DFT results

When a (101) surface slab of Mg₅Y (about 13 Å thick ({301} on the underlying tetragonal axes), with Ca for the outermost Mg) is calculated with hybrid DFT (HSE06), the calculated bandgap energy is 0.0 eV.
When a free-standing 2D crystal of WSSe [Pm] (1 layer) is calculated with HISS, the calculated bandgap energy is 2.2 eV. Experimentally, WSSe (P3m1) has an optical gap of 1.84 eV (film, 1 layer, photoluminescence band centre).
When the (110) face of Ru₄Ir₄Ni [I4/mmm] (11.3 Å film) is calculated with r²SCAN+rVV10, the calculated bandgap energy is 0.0 eV.
We ran hybrid DFT (HSE06) on Zr₅Sc₃Si [Fmm2] and found that its calculated bandgap energy is 0.0 eV.
When the (100) face of ZrAuAl₂ [Cmcm] (10.2 Å film) is calculated with HISS, the calculated bandgap energy is 0.0 eV.
When Sr₄Ni₃PdSe₈ [C2/m] is calculated with DFT (PBEsol), the calculated bandgap energy is 0.0 eV.
When Mo₂VSnS₈ [Imm2] is calculated with r²SCAN+D3(BJ), the calculated bandgap energy is 0.0 eV.
We ran DFT (LDA) on the (100) face of Ba₂Bi [I4/mmm] (5.2 Å film) (remark: doubtful: so small a gap may close between the k-points) and found that its calculated bandgap energy is 0.1 eV.
When the (100) face of YSc₄AlN₆ [C2/m] (4.7 Å film) is calculated with HISS (remark: doubtful: the cell's symmetry or starting geometry may have kept it from a lower structure), the calculated bandgap energy is 0.2 eV.
When MgZn4Se4Te [C2] is calculated with TASK, the calculated bandgap energy is 2.6 eV.
When ordered PtS₀.₅Se₁.₅ [P2₁/m] is calculated with DFT (LDA), the calculated bandgap energy is 0.0 eV.
When CoPTe [P2₁/c] is calculated with BLYP, the calculated bandgap energy is 0.0 eV.
We ran r²SCAN+rVV10 on the (110) face of ordered Sr₀.₅Ca₁.₅Ge [Pmc2₁] (8.5 Å film) and found that its calculated bandgap energy is 0.3 eV.
We ran hybrid DFT (HSE06) on the (101̄1) face of Nb₇Ir₆ [R3̄m] (8.9 Å film) and found that its calculated bandgap energy is 0.0 eV.
We ran optB88-vdW on the (010) face of FeIr₄Rh₃ [C2/m] (4.0 Å film) and found that its calculated bandgap energy is 0.0 eV.
When the (101̄0) face of delafossite YCuO₂ [R3̄m] (6.1 Å film) is calculated with hybrid DFT (HSE06), the calculated bandgap energy is 0.4 eV. Measurements on bulk YCuO2 (phase not stated) find an optical gap of 3.5 eV.
We ran TASK on the (100) face of CuNiO₂ [C2/m] (12.1 Å film) and found that its calculated bandgap energy is 0.0 eV. As measured, CuNiO2 (phase not stated) has a band gap of 2.4 eV (sol-gel film, grain size 115 nm).
When the (010) surface of La5PAs4 [Immm] (12.2 Å film) is calculated with hybrid DFT (HSE06) (remark: doubtful: the gap is so narrow that the bands may be crossed or inverted), the calculated bandgap energy is 0.1 eV.
When TiAs [Cmcm] is calculated with DFT (PBEsol), the calculated bandgap energy is 0.0 eV. Measurements on TiAs (P63/mmc) find a band gap of 0 eV (metallic, no gap).
When a free-standing 2D crystal of TiSnSe₄ [C2/m] (4 layers) is calculated with HSE12, the calculated bandgap energy is 0.0 eV.
We ran optPBE-vdW on Sr₄O₃F₂ [C2/m] and found that its calculated bandgap energy is 3.3 eV.
We ran DD-RSH-CAM+SOC on NaCu₃ZrTe₂S₂ [Cmm2] and found that its calculated bandgap energy is 2.6 eV.
When the (010) face of CrAl [Pnma] (4.1 Å film) is calculated with DFT (r2SCAN), the calculated bandgap energy is 0.0 eV.
When Ca₃Zn₄ [Immm] is calculated with r²SCAN+rVV10, the calculated bandgap energy is 0.0 eV.
We ran DFT (PBEsol) on a (101) surface slab of TaCu₅ (about 10 Å thick ({301} on the underlying tetragonal axes), with Pt for the outermost Cu) and found that its calculated bandgap energy is 0.0 eV.
We ran DFT (r2SCAN) on the (100) face of Pt₂ZnGa₂ [P4/mbm] (10.4 Å film) and found that its calculated bandgap energy is 0.0 eV.
We ran SOGGA on the (001) face of TiTa₂Ge₆ [C222] (20.2 Å film) and found that its calculated bandgap energy is 0.0 eV.
We ran r²SCAN+D3(BJ) on a free-standing 2D crystal of ScBr₃ [R3̄] (1 layer) and found that its calculated bandgap energy is 3.5 eV. When bulk ScBr3 (R-3) is measured, the optical gap is 3.5 eV (p to d band edge, approximate, optical absorption).
We ran hybrid DFT (HSE06) on the (110) face of Sc₂NiAl [P4/mmm] (4.5 Å film) and found that its calculated bandgap energy is 0.0 eV.
When the (110) face of TaMo₁₀ [C2/m] (4.1 Å film) is calculated with hybrid DFT (HSE06), the calculated bandgap energy is 0.0 eV.
We ran HISS on ordered In₀.₂Al₀.₈As₀.₈Sb₀.₂ [R3m] and found that its calculated bandgap energy is 1.7 eV.
When the (100) surface of Sr3Al2SnGe [Imm2] (10.8 Å film) is calculated with DFT (r2SCAN), the calculated bandgap energy is 0.0 eV.